Compound, Space group, System, expt., Theory, Theoretical band gap Eg [eV]
MgO₂Zn, P4̄m2, (001)-plane biaxial strain: +2%, Mg0.5Zn0.5O (alloy): band gap 4.5 eV (film), HSE06@PBE, 3.56
AlGaN₂, P3m1, (0001)-plane biaxial strain: +2%, -, PBEsol, 2.15
Li8SiO6, P63cm, -, -, PBEsol, 4.57
AgNaS, Pnma, under 2 GPa pressure, -, LDA, 0.19
NbSi₄TaTi₂, Pmmm, under 2.5 GPa pressure, -, RPBE, 0.00
AsNb₄P₃, C2, +3% strain applied along the [010] axis, -, r2SCAN, 0.00
AgKS₄Sc₂, P2/m, at the lattice parameters of KSc₂AgSe₄, -, PBE, 1.62
BiSbSe2Te, R3m, -1.2% biaxial strain in the (0001) plane, "unstrained BiSbSe2Te (tetradymite solid solution, R-3m): band gap 0.3 eV (77 K, scanning tunneling spectroscopy)", B3LYP, 1.03
HfWO5, Cm, -0.5% biaxial strain in the (100) plane, -, PBEsol, 0.78
bromargyrite (silver bromide), -, -, "band gap 2.68 eV (0 K, indirect)", PBE+D4, 0.62
2H-zinc sulfide, -, (0001)-plane biaxial strain: -1%, "unstrained ZnS (2H, P63mc): band gap 3.91 eV (2 K, gap at Gamma)", GW (G0W0 from PBE), 3.24
AlBiO₃, R3m, "biaxially strained by +3% in the (0001) plane, cell otherwise fixed", -, PBE0@PBE, 4.79
Ag₃CuS₂, Ibam, -, "Ag3CuS2 (tetragonal, I41/amd): band gap 1.05 eV (298 K, direct, approximate value)", PBEsol, 0.72
gallium nitride (GaN), P6̄m2, -, "GaN (2H, P63mc): band gap 3.39 eV (direct)", LDA, 1.54
GeSi5C6, P3m1, on the lattice of SnSi5C6, -, PBE, 1.72
ClCs₂F, R3̄m, (0001)-plane biaxial strain: +1.2%, -, HSE06@PBE, 6.37
alpha-cesium chloride, Pm3̄m, "biaxially strained by +1% in the (111) plane, cell otherwise fixed", unstrained CsCl (Pm-3m): band gap 8.3 eV, PW91, 4.98
yttrium orthoaluminate (YAlO₃), R3̄, (0001)-plane biaxial strain: +1%, -, HSE06@PBE, 6.51
Al₂As₃Ga, Imm2, (001)-plane biaxial strain: +1%, -, PBE+D3(BJ), 1.26
CuAu-I ordered InGaAs2, P-4m2, -0.75% biaxial strain in the (001) plane, "Ga0.5In0.5As (alloy, F-43m): band gap 0.72 eV (polycrystal, 300 K, direct, n = 5e16 to 2.5e18 cm-3, photoconductivity)", HSE06, 0.42
Zr3TiPt4Si4, Pm, -, -, PBEsol, 0.00
NaCl-type tin antimonide, -, (001)-plane biaxial strain: +1%, "unstrained SnSb (alloy, R-3m): band gap 0 eV (metallic, no gap)", LDA, 0.00
Ir₃O₈Ti, Cmmm, -, -, PBE, 0.00
zinc telluride (ZnTe), F4̄3m, -, band gap 2.39 eV (2 K), PBE, 1.09